compound & symmetry & system & experimental value & theory & remark & result \\
\hline
stannite SnZnAg$_2$S$_4$ & - & neutral S-site vacancy, sulfur-rich environment & - & r2SCAN meta-GGA & - & defect formation energy 1.5 eV \\
MoS$_2$ (molybdenum sulfide) & No. 194 & Mo-site Re & - & r2SCAN+rVV10, against HSE06's band edges & relaxed again to a volume 9% larger than its try's & donor energy level below the bottom of the conduction band 0.40 eV; acceptor charge transition level referenced to the VBM 1.45 eV; trap depth of the deepest defect level, relative to the nearest band edge 0.40 eV \\
Sr$_2$Rh$_3$As$_3$ (strontium rhodium arsenide) & No. 71 & (001)-oriented surface & - & the study of adsorption in BEEF-vdW (on RPBE's structures) & - & σ(E$_{ads}$) of CO from the BEEF-vdW ensemble 0.17 eV \\
intermetallic LaMg$_5$Pd$_2$ & No. 71 & - & - & MS2 & - & ΔH$_f$ -0.4 eV per atom \\
Na$_2$ZnBr$_4$ (sodium zinc bromide) & No. 62 & - & - & r2SCANh & - & magnetization M 0.0 μ_B/atom \\
ZrFe$_2$Si$_2$ (zirconium iron silicide) & No. 139 & spin polarization neglected & - & r2SCAN meta-GGA & - & volume 14 A^3/atom \\
Ge$_{23}$O$_{48}$C & No. 5 & compare: mixture & - & DFT-LDA & - & DFT-LDA bandgap E$_g$ 3.25 eV \\
Ni8Zn & Immm & - & - & r2SCAN+rVV10 & - & max. atomic moment 0.76 μ_B; saturation magnetisation μ_0M_s 0.62 T; modulus of the electron spin polarization P(E$_F$) 67 %; magnetic energy difference ΔE = E$_{other}$ − E$_{FM}$ (lowest-energy other order) 42 meV per magnetic atom \\
cubic perovskite SrGeO$_3$ & - & - & - & the study of doping limits (r2SCAN, against HSE06's band edges) & - & p-type pinning energy relative to the VBM 0.93 eV \\
Gd3GaO6 & Cmc21 & - & - & r2SCAN+rVV10 & the magnetic order is undecided & max. atomic moment 6.86 μ_B; saturation magnetisation μ_0M_s 0.00 T; magnetic energy difference ΔE = E$_{other}$ − E$_{FM}$ (lowest-energy other order) -4 meV per magnetic atom \\
LiLaAgTe4 & P4/nmm & - & - & r2SCAN+rVV10 & - & bulk modulus 35 GPa \\
Zn$_8$RhSi$_7$Sb$_{16}$(105) & No. 82 & - & - & DFT (PBEsol) & - & surface energy 0.6 J/m2 \\
Y3MoO6 & R-3 & neutral Mo vacancy & - & r2SCAN+U & - & change in total cell magnetization due to one vacancy 4 μ_B \\
GaAl$_2$N$_3$ (gallium aluminum nitride) & No. 8 & - & GaAl2N3 (alloy, P63mc): band gap 4.87 eV (film, optical transmittance and reflectance) & HSE06 hybrid DFT & - & calculated minimum direct band gap 4.71 eV; calculated band gap with SOC 4.71 eV; density 4.28 g cm⁻³; energy above the convex hull of competing phases 6 meV/atom \\
IrB$_2$ (iridium boride) & No. 59 & Ag at infinite dilution & - & r2SCAN meta-GGA & - & solution energy of Ag relative to its pure element 3.22 eV; solution energy of Ag referenced to its chemical potential at saturation 3.22 eV; relaxation volume of the Ag solute 2.6 Å3 \\
Bi$_2$VO$_5$ (bismuth vanadium oxide) & No. 40 & - & - & r2SCAN+rVV10 & - & magnetization M 0.0 μ_B/atom \\
MoV$_6$BiSr$_4$O$_{22}$ & No. 1 & pair: Mo V & - & a learned potential, in random cells that it relaxed and DFT didn't & - & ordering energy from a machine-learning potential, with cells relaxed by the potential rather than by DFT 1 meV/atom \\
Sc$_2$S (scandium sulfide) & No. 129 & - & - & r2SCAN+rVV10 & - & ΔH$_f$ -1.4 eV per atom \\
Al$_2$WO$_6$ (aluminum tungsten oxide) & No. 136 & - & - & r2SCAN+U & - & ΔH$_f$ -2.9 eV per atom \\
Cu16Hg7IrSi8Te24S8 & Cm & - & - & r2SCAN+rVV10 & - & rigidity modulus 24 GPa; Young's modulus 64 GPa \\
ZnWF$_6$ (zinc tungsten fluoride) & No. 148 & - & - & r2SCAN meta-GGA & the magnetic order is undecided & max. atomic moment 0.94 μ_B; saturation magnetisation μ_0M_s 0.00 T; magnetic energy difference ΔE = E$_{other}$ − E$_{FM}$ (lowest-energy other order) -1 meV per magnetic atom \\
SmInS$_3$ (samarium indium sulfide) & No. 62 & - & SmInS3 (orthorhombic, Pbam): density 5.08 g/cm³ (directly measured density) & r2SCAN+rVV10 & - & density 5.75 g cm⁻³; energy above the convex hull of competing phases 58 meV/atom \\
Ag$_2$InAlSe$_4$ (silver indium aluminum selenide) & No. 82 & - & - & HSE06+D3 & - & calculated VBM–CBM gap 1.7 eV \\
CdSnF$_6$ (cadmium tin fluoride) & No. 148 & - & volume 15.06 Å³/atom (diffraction) & r2SCAN+rVV10 & - & volume 14 A^3/atom \\
Lu$_7$HfW$_8$O$_{32}$ (lutetium hafnium tungsten oxide) & No. 5 & - & - & HSE06 hybrid DFT & - & calculated VBM–CBM gap 0.1 eV \\
Ag$_3$CuS$_2$ (silver copper sulfide) & No. 88 & - & - & r2SCAN meta-GGA & - & bulk modulus 43 GPa \\
thortveitite-type V$_2$Cd$_2$O$_7$(110) & - & - & - & r2SCAN meta-GGA & - & electron affinity at the semilocal level 4.45 eV; VBM depth below vacuum (semi-local functional) 7.43 eV \\
V$_3$WAl$_2$C$_2$ (vanadium tungsten aluminum carbide) & No. 194 & - & - & r2SCAN meta-GGA & - & ΔH$_f$ -0.5 eV per atom \\
Ca2Mg2P3 & C2/m & - & - & r2SCAN meta-GGA & - & optical dielectric constant calculated with r2SCAN 7.89 \\
Mg$_8$V$_5$O$_{16}$ (magnesium vanadium oxide) & No. 12 & - & - & r2SCAN+U & - & ΔH$_f$ -2.8 eV per atom \\
intermetallic ScHf$_5$ & No. 189 & S interstitial defect & - & r2SCAN meta-GGA & - & binding energy of a single interstitial S atom 2.69 eV; relaxation volume of one S interstitial 19.9 Å3; M$_{tot}$(host cell + one S atom) − M$_{tot}$(host cell) 0.00 μ_B \\
SmRh$_3$C (samarium rhodium carbide) & No. 221 & - & - & r2SCAN meta-GGA & - & volume 15 A^3/atom \\